{"compound": "Ti-Ta-Ru-Al compound TiTaRu4Al2", "space_group": "#123", "method": "LAK", "E_form [eV atom⁻¹]": -0.90}
{"compound": "copper selenide (Cu3Se2)", "space_group": "#155", "method": "HSE06 hybrid DFT", "remark": "doubtful: it includes the strain energy of another functional's geometry", "E_form [eV atom⁻¹]": -0.19, "measured": "Cu3Se2 (P-421m): formation enthalpy = -94.6 kJ/mol (powder, 298.15 K, EMF)"}